Q: What does optB88-vdW give for HfMoS3Te (space group P3m1) (-1% biaxial strain in the (0001) plane)?
A: The electronic DOS in a window of about ±0.2 eV centered on the Fermi energy is 0.235 states/eV per atom.

Q: What does PBEsol+D3(BJ)-ATM give for VPtSSe3 (space group P3m1)?
A: The computed E_gap is 0.0 eV.

Task: estimate the r²SCAN result for Ti2IrNiSi2 (space group Pmn21).
Answer: cell length a 3.735 Å, lattice parameter b 6.219 Å, lattice constant c 7.130 Å, calculated density 8.078 g/cm3, mean distance to the closest neighbouring atom 2.434 Å and shortest center-to-vertex distance in the Ir coordination polyhedron 2.346 Å

Task: estimate the GGA-PBE result for Mg4CoCu (space group P6222).
Answer: maximum local spin moment 0.640 Bohr magnetons

Experiment gives Si (Ia-3) a Debye temperature of 517 K (polycrystal, calorimetric, low-temperature heat capacity). Experiment gives Si (cubic, Fd-3m) a transverse speed of sound of 5.3 km/s.
Q: What does GFN1-xTB (tight binding) give for Si (space group Ia-3)?
A: The transverse acoustic velocity vT in polycrystalline form is 4.297 km s⁻¹ and the Debye temperature from elastic constants is 521.8 K.

Task: estimate the PET-MAD-S 1.6 (machine-learned potential) result for CdSiBi2 (space group P3m1).
Answer: elastic modulus C44 10.61 GPa, ν (Hill average) 0.403, vL (polycrystal) 2.676 km s⁻¹, transverse acoustic velocity vT in polycrystalline form 1.079 km s⁻¹ and Debye temperature from elastic constants 111.6 K

Q: What does GGA-PBEsol give for Ti4C3 (space group R3m)?
A: The cell length a is 3.062 Å, the lattice constant c is 29.22 Å, the calculated density is 4.775 g/cm3, the mean distance to the closest neighbouring atom is 2.082 Å, the shortest center-to-vertex distance in the C coordination polyhedron is 2.048 Å and the d_max from C to its first coordination shell is 2.218 Å.

In the lab, unstrained SnO2 (P42/mnm) shows a volume of 11.91 Å³/atom (diffraction).
Task: estimate the GGA-PBEsol result for anatase-type SnO2 (space group I41/amd) (-3% uniaxial strain along [110]).
Answer: V/N 14 Å³ per atom